Simulation summary

We ran r2SCAN+rVV10 on AuSe4Sn2 in No. 9 and found that its elastic tensor component C11 is 47.6 GPa, its elastic tensor component C12 is 37.8 GPa, its elastic tensor component C13 is 37.9 GPa, its elastic tensor component C22 is 79.8 GPa, its elastic tensor component C23 is 54.8 GPa and its elastic tensor component C33 is 79.7 GPa.

We ran r²SCAN on Al2CeGe2 in No. 164 and found that its ε_2^inter(0.5 eV) is 31, its ε_2^inter(0.75 eV) is 25, its ε_2^inter(1 eV) is 16, its ε_2^inter(1.25 eV) is 12, its ε_2^inter(1.5 eV) is 11 and its ε_2^inter(2 eV) is 15.

When NASICON-type O12P3Ti2Tl is calculated with r²SCAN, the cell volume per atom is 13.2 Å^3/atom.

When AgAu2La in No. 225 is calculated with r²SCAN, the ε′(633 nm) is -4.7 and the dielectric loss factor ε″ at 633 nm wavelength is 12.

When Au5MgZr4 in No. 123 is calculated with r²SCAN, the orbital-resolved DOS at E_F for Zr 4d (eV⁻¹ per Zr atom) is 1.18 and the orbital-resolved DOS at E_F for Au 5d (eV⁻¹ per Au atom) is 0.12.

When GeMn3Sn2 in No. 191 is calculated with r²SCAN, the average Bader volume per Mn atom is 12.6 Å^3, the average Bader volume per Sn atom is 23.6 Å^3 and the average Bader volume per Ge atom is 23.1 Å^3.

When BMgPt2 in No. 180 is calculated with r²SCAN, the plasma frequency ω_p is 4.56 eV, the RMS Fermi velocity is 5.50 ×10⁵ m/s, the product of electrical resistivity ρ and carrier mean free path λ is 13.8 ×10⁻¹⁶ Ω m², the lowest plasma frequency ω_p is 4.50 eV, the maximum plasma frequency is 4.59 eV and the resistivity scaling figure of merit ρλ for the best axis is 13.5 ×10⁻¹⁶ Ω m².

We ran r²SCAN on IInMgO6 in No. 163 and found that its energy separation ΔE to the next valence band is 0.00 eV.

When CaCl6Hg2 in No. 2 is calculated with r2SCAN+rVV10, the in-plane electron effective mass is 0.59 mₑ, the electron effective mass for density of states calculations is 0.60 mₑ, the N_C (300 K) is 1.2e+19 cm^-3, the energy distance from the lowest conduction band to the next is 0.50 eV, the m_h* is 1.7 mₑ and the hole effective mass parallel to the layers is 1.3 mₑ.

When BrO2U in No. 63 is calculated with r2SCAN+rVV10, the hole effective mass along c is 45 mₑ.

When O4PdSr2 in No. 55 is calculated with r²SCAN, the Pd–O nearest-neighbor distance is 2.02 Å and the Sr–O nearest-neighbor distance is 2.43 Å.

When Au2CoLa6Pt in No. 14 is calculated with r²SCAN, the (ρλ)_max (worst transport axis) is 34.9 ×10⁻¹⁶ Ω m².

We ran r²SCAN on Pt9YZr2 in No. 123 and found that its (ρλ)_max (worst transport axis) is 29.5 ×10⁻¹⁶ Ω m².

We ran r²SCAN on Y2AuO2 in I4/mmm and found that its density of states at the Fermi energy including spin-orbit interaction is 0.17 per eV per atom.

We ran r2SCAN+rVV10 on BaCuSnSe3 in P21/m and found that its density of states at the Fermi energy including spin-orbit interaction is 0.49 per eV per atom.

We ran r²SCAN on Ag2F8SiSr in No. 10 and found that its energy separation ΔE to the next valence band is 0.23 eV.

When Ag3AsSe3 in R3c is calculated with r²SCAN, the ΔH_f is -0.14 eV atom⁻¹. When it is measured, the formation enthalpy is -101.8 kJ/mol (powder, 298 K, EMF with solid electrolyte).

When H4NNiSe4W in No. 1 is calculated with HSE06, the maximum absolute local magnetic moment on Ni (atomic-sphere integration) is 0.91 μ_B.

When K3YBi2Se6 in C2/m is calculated with r2SCAN+rVV10, the zz component of the Y electric-field-gradient tensor in its principal axis system is 1.42 ×10²¹ V/m², the EFG asymmetry parameter η at the Y site is 0.11, the zz component of the Bi electric-field-gradient tensor in its principal axis system is -2.10 ×10²¹ V/m², the EFG asymmetry parameter η at the Bi site is 0.00, the magnitude of the Bi quadrupole coupling constant is 21.4 MHz and the highest ν_NQR(Bi) is 3.57 MHz.

When Bi2CaO5 in No. 61 is calculated with r²SCAN, the mean Bader charge on calcium atoms is 1.61 e, the mean Bader charge on bismuth atoms is 2.24 e and the mean Bader charge on oxygen atoms is -1.22 e.

We ran r²SCAN on CaAu4Al3 in P4/mmm and found that its orbital-resolved DOS at E_F for Ca 3d (eV⁻¹ per Ca atom) is 0.33, its orbital-resolved DOS at E_F for Au 5d (eV⁻¹ per Au atom) is 0.090 and its orbital-resolved DOS at E_F for Al 3p (eV⁻¹ per Al atom) is 0.45.

When Sc2ZrSn in P4/mmm is calculated with r²SCAN, the absorption cross section per unit volume of a small sphere in water from 400 to 700 nm is 19 μm²/μm³ and the absorption cross section per unit volume of a small sphere in water from 700 to 1350 nm is 7.3 μm²/μm³.

When NiRh5Ti2 in No. 55 is calculated with r²SCAN, the elastic tensor component C44 is 169 GPa, the elastic tensor component C55 is 170 GPa and the elastic tensor component C66 is 84.7 GPa.

When AgIn2Sn in No. 123 is calculated with r²SCAN, the orbital-resolved DOS at E_F for Ag 4d (eV⁻¹ per Ag atom) is 0.045, the orbital-resolved DOS at E_F for In 5s (eV⁻¹ per In atom) is 0.15, the orbital-resolved DOS at E_F for In 5p (eV⁻¹ per In atom) is 0.27, the orbital-resolved DOS at E_F for Sn 5s (eV⁻¹ per Sn atom) is 0.087 and the orbital-resolved DOS at E_F for Sn 5p (eV⁻¹ per Sn atom) is 0.35.

We ran HSE06 on AlHBr4 in C2/c and found that its computed VBM–CBM gap is 4.98 eV.

We ran r2SCAN+U on Ca2GaMoO6 in No. 14 and found that its average molybdenum spin moment with its induced spin polarisation included is 1 μ_B.

We ran r²SCAN on ordered Mg0.5Cd0.5O in No. 8 and found that its B/G is 3.63, its speed of longitudinal sound waves is 5.53 km/s, its transverse elastic wave velocity v_t is 2.48 km/s, its mean sound velocity v_m is 2.80 km/s, its Debye temp. is 347 K and its κ_min is 1.0 W/m·K.

We ran HSE06 on cesium tin fluoride in No. 62 and found that its computed lowest direct bandgap is 4.74 eV, its computed band gap with SOC is 4.70 eV and its computed SOC-corrected minimum direct gap is 4.72 eV.

We ran r²SCAN on CoFe3 in No. 11 and found that its orbital-resolved DOS at E_F for Fe 3d (eV⁻¹ per Fe atom) is 0.39 and its orbital-resolved DOS at E_F for Co 3d (eV⁻¹ per Co atom) is 0.23.

When C5H8N4O6 in No. 2 is calculated with r2SCAN + spin-orbit coupling, the valence-band spin splitting is 0.00 meV, the spin-splitting coefficient α_VB is 0.00 eV Å, the CB spin splitting is 0.00 meV and the spin-splitting parameter α of the conduction band is 0.00 eV Å.

We ran r²SCAN on Ni2RhSb in I-4m2 and found that its electronic DOS at the Fermi energy is 0.69 per eV per atom.

When CeRb2Se6U2 in No. 12 is calculated with r2SCAN+rVV10 shifted to the HSE06 gap, the computed absorption onset relative to the band gap is 0.01 eV, the lowest photon energy with direct absorption coefficient α_dir ≥ 10 μm⁻¹ is 0.86 eV, the coefficient of direct absorption for 589 nm light is 9.5 per μm and the ideal solar conversion efficiency of a 0.5 micron thick PV cell without phonon-assisted absorption is 25.5 %.